Crystal & Symmetry & Case & Method & Remark & Result & measured \\
\hline
ordered Si$_{0.5}$Sn$_{0.5}$ & Pmma, no. 51 & -1.5% isotropic strain within the (001) plane & PBE & - & distance from tin to the furthest atom in its first coordination sphere 2.789 angstrom; lattice strain perpendicular to the (001) planes 1.257 % & - \\
ordered WS$_{0.25}$Se$_{1.75}$ & P3m1, no. 156 & +0.8% isotropic strain within the (0001) plane & GFN1-xTB (tight binding) & - & theoretical minimum direct band gap 1.271 eV & - \\
Mn$_{2}$PBr & R3m, no. 160 & at 6 GPa & r2SCAN & - & DOS within ~0.2 eV of E$_{F}$ 0.496 states/eV per atom; mean Fermi velocity ⟨v$_{F}$⟩ 2.722 10⁵ m/s; spin polarisation in the vicinity of the Fermi level 12.06 %; highest spin magnetic moment among all atomic sites 3.618 Bohr magnetons & - \\
Ni$_{4}$MgBa$_{2}$Ge$_{4}$ & Cmcm, no. 63 & - & PBE & - & formation energy from the elements -0.48 eV/atom & - \\
Ta$_{2}$HfC$_{2}$Si & P$\bar{3}$m1, no. 164 & at 10 GPa & PBE & - & DOS within ~0.2 eV of E$_{F}$ 0.559 states/eV per atom & - \\
AlCuTi$_{2}$ & P4/mmm, no. 123 & - & PET-OMat-S (machine-learned potential) & - & stiffness matrix element C44 91.92 GPa; ν$_{VRH}$ 0.354; polycrystalline longitudinal sound velocity 5.722 km s⁻¹; polycrystalline transverse sound velocity 2.720 km s⁻¹; elastic Debye temperature θ$_{D}$ 367.6 K & - \\
C14 Mg$_{2}$Er & - & - & PBEsol & - & formation energy from the elements -0.12 eV/atom & - \\
ZnCd$_{5}$S$_{3}$Se$_{3}$ & P3m1, no. 156 & -0.5% isotropic strain within the (0001) plane & Stillinger-Weber (force field) & - & mean atomic volume 25.0 Å³ per atom & - \\
TiZr$_{2}$Hf$_{3}$N$_{6}$ & Cm, no. 8 & [100] axis strained uniaxially by -0.5% & PBE & - & mean atomic volume 11.5 Å³ per atom & - \\
BaSrNbZrO6 & Pmmm & - & SevenNet-0 (machine-learned potential) & - & G$_{Hill}$ 57.55 GPa; Young's modulus (Voigt–Reuss–Hill average) 153.4 GPa & - \\
Ti$_{2}$CO$_{2}$ & I$\bar{4}$m2, no. 119 & at 4 GPa & PBE & - & mean atomic volume 12.4 Å³ per atom & - \\
MoSeTe & Imm2, no. 44 & Imm2 configuration, 55% heteroatomic pairs & BLYP & doubtful: it includes the strain energy of another functional's geometry & formation energy from the elements -0.36 eV/atom & - \\
CdSnO3 & Pnma & +0.75% uniaxial strain along [010] & r2SCAN & - & mean atomic volume 12.3 Å³ per atom & - \\
3R-RhCuO$_{2}$ & - & [1$\bar{1}$00] axis strained uniaxially by -0.8% & r2SCAN & doubtful & orientationally averaged effective hole mass (harmonic average) 2.110 m_0 & - \\
FeCrAs$_{2}$ & P$\bar{3}$m1, no. 164 & - & PBE & - & mean atomic volume 15.0 Å³ per atom & - \\
Cs$_{2}$PNO$_{6}$ & Pm, no. 6 & +2% (100) biaxial strain, out-of-plane dimension fixed & PBEsol & - & energy difference ΔE with respect to the unstrained lattice 1.026 meV/atom; ⟨σ$_{∥}$⟩ (tension positive) 0.456 GPa & - \\
IrCoCuAl & F-43m & - & PBE & without LO-TO splitting & highest optical phonon frequency at Γ 316 cm-1 & - \\
ZrNb$_{4}$CN$_{4}$ & R3m, no. 160 & at 7.5 GPa & LDA & - & DOS within ~0.2 eV of E$_{F}$ 0.448 states/eV per atom & - \\
W$_{2}$NbCN$_{2}$ & P3m1, no. 156 & at 4 GPa & r2SCAN & - & mean atomic volume 12.4 Å³ per atom & - \\
GeSiN$_{2}$O & Cc, no. 9 & at 2 GPa & PBE & - & lattice parameter a 9.174 angstrom; cell parameter along the b axis 5.649 angstrom; unit-cell edge length c 5.014 angstrom; mass per unit volume 3.700 g/cm3; average nearest-neighbor distance 1.712 angstrom; distance from silicon to the closest atom in its first coordination shell 1.646 angstrom & - \\
Zn4Se3O & Cm & - & PBEsol & - & mass per unit volume 5.495 g/cm3; average nearest-neighbor distance 2.211 angstrom; lattice parameter a 13.97 angstrom; cell parameter along the b axis 3.834 angstrom; unit-cell edge length c 6.540 angstrom; lattice parameter β (conventional cell) 117.5 degrees & - \\
Al$_{5}$GaAs$_{6}$ & Cm, no. 8 & - & PBEsol & - & theoretical minimum direct band gap 1.407 eV & - \\
ordered Al$_{0.5}$In$_{0.5}$GaO$_{3}$ & R3, no. 146 & - & PBEsol & - & stiffness matrix element C33 307.7 GPa; stiffness matrix element C44 80.07 GPa; ν$_{VRH}$ 0.300; polycrystalline longitudinal sound velocity 7.240 km s⁻¹; polycrystalline transverse sound velocity 3.870 km s⁻¹; elastic Debye temperature θ$_{D}$ 595.8 K & - \\
MgZn2O3 & Cmc21 & - & PBEsol & - & formation energy from the elements -1.90 eV/atom & - \\
VYO$_{3}$ & P6$_{3}$/mmc, no. 194 & - & PET-OMat-S (machine-learned potential) & - & mean atomic volume 13.1 Å³ per atom & VYO3 (Pnma): volume 11.14 Å³/atom (diffraction) \\
ordered In$_{0.5}$Al$_{0.5}$As$_{0.25}$Sb$_{0.75}$ & Imm2, no. 44 & at 2 GPa & r2SCAN & - & DOS within ~0.2 eV of E$_{F}$ 0.445 states/eV per atom & - \\
K$_{2}$Ge$_{2}$Cr$_{2}$O$_{7}$ & P1, no. 1 & - & r2SCAN & - & highest spin magnetic moment among all atomic sites 3.640 Bohr magnetons & - \\
Sc2GeSnO7 & Cm & - & PBEsol & - & m$_{e}$* 0.50 m_0 & - \\
MoVGeSi$_{3}$ & Amm2, no. 38 & - & PBEsol & - & mean atomic volume 13.4 Å³ per atom & - \\
Cu3Au-type PbPt$_{3}$ & - & - & PBE & - & mean atomic volume 17.6 Å³ per atom & volume 16.71 Å³/atom (diffraction) \\
AlGaInAs$_{3}$ & Imm2, no. 44 & [010] axis strained uniaxially by -1.5% & PBE & - & distance from indium to the furthest atom in its first coordination sphere 2.641 angstrom; mean lateral strain ε$_{lat}$ 0.372 % & - \\
TaSc & P4/mmm, no. 123 & - & MACE-MPA-0 (machine-learned potential) & - & mean atomic volume 20.2 Å³ per atom & - \\